Simulation summary

Calculations on CuCrS2 (copper chromium sulfide) [R3m, no. 160] (biaxially strained by +2% in the (0001) plane) with r²SCAN yield a calculated VBM–CBM gap of 0.41 eV. As measured, CuCrS2 (R3m) has a band gap of 0.83 eV (nanostructure, UV-vis-NIR absorption). Calculations on PbSiCSn [R3m, no. 160] with rev-vdW-DF2 yield an atomic volume of 21.0 Å³/atom. Calculations on Mg3PAs [Cmme, no. 67] (+2.4% uniaxial deformation along [001], cell otherwise fixed) with HSE yield a calculated direct band gap of 1.235 eV. With HSE, we obtain for AlBN2 [P-6m2, no. 187] a calculated VBM–CBM gap of 3.65 eV. With vdW-DF-cx, we obtain for ordered ZnS0.5Te0.5 [R3m, no. 160] (remark: without LO-TO splitting) a top zone-centre optical mode of 294 1/cm. Calculations on ordered Al0.25In0.25Ga0.5Sb [P-4m2, no. 115] (biaxially strained by -1% in the (100) plane) with GGA-PBE yield a calculated VBM–CBM gap of 0.00 eV. Calculations on a 2D sheet of InSe (indium selenide) (in-plane strain: +1%, biaxial) with GGA-PBE yield a calculated direct band gap of 1.302 eV. With r²SCAN, we obtain for Ba2BiTaO6 (barium bismuth tantalum oxide) [P4/mmm, no. 123] (under 2.5 GPa) an atomic volume of 15.6 Å³/atom. With r²SCAN, we obtain for Pb3HfZrTiO9 [P3m1, no. 156] a length of lattice vector a of 5.767 Å, a unit-cell edge length c of 7.162 Å, a D_calc of 8.719 g cm⁻³, a mean nearest-neighbour distance of 2.080 Å and a shortest Ti–X distance (X in the first shell) of 1.909 Å. Calculations on rock-salt ZrN with LDA (VWN) yield a density of states N(E) averaged over approximately EF ± 0.2 eV of 0.327 states/eV per atom. With EAM (force field), we obtain for Fe2CoPd [P-6m2] an atomic volume of 12.4 Å³/atom. With SevenNet-l3i5 (machine-learned potential), we obtain for TiTa2W2Cr [C2/m] (+2.4% uniaxial strain along [100]) a strain energy of 4.049 meV/atom and an applied uniaxial stress (σ > 0 for tension) of 3.344 GPa. With GFN1-xTB (tight binding), we obtain for ordered Ge0.75Si0.25 [C2/m, no. 12] (+3% uniaxial deformation along [001], cell otherwise fixed) (remark: without LO-TO splitting) a top zone-centre optical mode of 393 1/cm. With GLLB-SC, we obtain for ordered GeS0.25Se0.5Te0.25 [Pm, no. 6] (+2% uniaxial deformation along [100], cell otherwise fixed) a calculated VBM–CBM gap of 1.29 eV. Calculations on Ba2SiN2Cl2 [C2/m, no. 12] with GGA-PBE yield an electron effective mass of 0.52 mₑ. With PBE+D4, we obtain for Li2MgSb2O7 [I4/mmm, no. 139] a calculated direct band gap of 1.458 eV. With EAM (force field), we obtain for the Co-Ag-Pd compound Co2AgPd [P-6m2, no. 187] (under uniaxial strain of -1.6% in the [1-100] direction) a strain energy of 1.699 meV/atom and an applied uniaxial stress (σ > 0 for tension) of -2.461 GPa. Calculations on RuCo [P3m1] (-2% biaxial strain in the (0001) plane) with MACE-MPA-0 (machine-learned potential) yield a strain energy of 17.60 meV/atom and an average in-plane stress (σxx + σyy)/2 (tensile > 0) of -11.76 GPa. Calculations on NaSc2FeO6 [R-3] with PBE0 yield a highest spin moment of any atom of 2.686 Bohr magnetons. With GGA-PBE, we obtain for the Ag-In compound AgIn2 [I4/mmm, no. 139] (initial structure: Fmmm) a density of states N(E) averaged over approximately EF ± 0.2 eV of 0.435 states/eV per atom, a Fermi-surface average of vF of 11.46 10⁵ m/s and an energy relative to the I4/mmm phase of -0.02 meV/atom. Calculations on PbIn2O4 (lead indium oxide) [Cc, no. 9] with PBE0@PBE yield a calculated direct band gap of 4.420 eV. Calculations on wurtzite SiGe [P63mc] with GGA-PBEsol yield an atomic volume of 21.2 Å³/atom. With rev-vdW-DF2, we obtain for WSe3 [P4/nmm] (remark: doubtful) a density of states N(E) averaged over approximately EF ± 0.2 eV of 0.318 states/eV per atom. Calculations on Co3Al [P-6m2] with EAM (force field) yield an atomic volume of 10.9 Å³/atom. With GFN1-xTB (tight binding), we obtain for ordered Sn0.25Ge0.625Si0.125 [P3m1, no. 156] (applied [11-20]–[1-100] shear of +3.38%) a strain energy of 2.078 meV/atom and a τ of 0.685 GPa. Calculations on the Au-Al compound Au2Al [P63/mmc, no. 194] with GGA-PBEsol yield an atomic volume of 16.3 Å³/atom. Calculations on Ni3Ag2CuSn2 [Pmm2] (+3% biaxial strain in the (001) plane, other dimensions held) with LAK yield a calculated VBM–CBM gap of 0.00 eV. Calculations on Mg3ZnO4 [P-6m2] with SevenNet-l3i5+D3(BJ) (machine-learned potential) yield an atomic volume of 11.2 Å³/atom. With PET-MAD-S 1.6 (machine-learned potential), we obtain for Ti6NbN7 (titanium niobium nitride) [R-3m, no. 166] (remark: without LO-TO splitting) a top zone-centre optical mode of 565 1/cm. With r²SCAN, we obtain for MgMnSe2 (magnesium manganese selenide) [P-4m2, no. 115] (under 1 GPa) a highest spin moment of any atom of 4.252 Bohr magnetons. Calculations on Si2GeC [P-4m2, no. 115] with GGA-PBE yield a density of states N(E) averaged over approximately EF ± 0.2 eV of 0.195 states/eV per atom and a Fermi-surface average of vF of 4.804 10⁵ m/s. Calculations on PtSi (platinum silicide) [Pmmn, no. 59] (under 8 GPa) with GGA-PBE yield a length of lattice vector a of 3.393 Å, a cell parameter along the b axis of 3.395 Å, a unit-cell edge length c of 4.953 Å, a D_calc of 12.99 g cm⁻³, a mean nearest-neighbour distance of 2.422 Å and an average distance from the Pt site to its 10 nearest neighbors of 2.692 Å. Experiment gives PtSi (Pnma) at ambient pressure a density of 12.4 g/cm³ (300 K).